Calculated properties

SrRuP (space group P4/nmm) by r2SCAN+rVV10 => volume 24.0 Å³/atom
LiAsH2 (space group C2) by r2SCAN+rVV10 => volume 15.6 Å³/atom
iridium(III) bromide (space group R-3) by r2SCAN+rVV10 => volume 26.1 Å³/atom; vs observed: IrBr3 (C2/m): volume 25.96 Å³/atom (diffraction)
NaHfRuH6 (space group F-43m) by r2SCAN => volume 8.3 Å³/atom